Computed values

1. rhombohedral Ga2NAs (11-20) (space group R3m), thickness t = 5.4 Å: r2SCAN theoretical minimum direct band gap 0.925 eV
2. orthorhombic GeSiO4 (space group Cmmm): PBE+D3(BJ) theoretical minimum direct band gap 2.718 eV
3. Ruddlesden–Popper Cs2CdCl4 (space group I4/mmm), (100) surface, 10.8 Å film: HSE06 theoretical minimum direct band gap 4.893 eV
4. rhombohedral In2PAs (space group R3m): HSE06 theoretical minimum direct band gap 0.595 eV
5. rhombohedral GeSb2Se4 (space group R3m), nanosheet, 1 ML: rev-vdW-DF2 (remark: doubtful: the gap is so narrow that the bands may be crossed or inverted) theoretical minimum direct band gap 0.400 eV
6. CsCl-type caesium auride (110) (space group Pm-3m), thickness t = 12.4 Å: HSE06@PBE theoretical minimum direct band gap 1.724 eV
7. AlNbN2Br2 (space group Pm), sheet, 1 layer: HSE06 theoretical minimum direct band gap 2.999 eV
8. monoclinic MoSSe (space group Cm), nanosheet, 2-layer: LDA theoretical minimum direct band gap 1.426 eV
9. fluorite cadmium(II) fluoride (111), thickness t = 19.0 Å: PW91 theoretical minimum direct band gap 3.307 eV; vs experiment: bulk CdF2 (Fm-3m): smallest direct gap = 8.7 eV
10. trigonal Te (space group P3121): HSE06+D3(BJ) theoretical minimum direct band gap 0.625 eV; vs experiment: band gap = 0.33 eV
11. LaTaO4 (space group C2/m): HSEsol theoretical minimum direct band gap 5.667 eV
12. trigonal Al2O3 (aluminium oxide) (space group P3_121), (0001) slab, thickness t = 11.0 Å: HSE06@PBE theoretical minimum direct band gap 5.399 eV; vs experiment: bulk Al2O3 (α, R-3c): band gap = 8.7 eV (single crystal)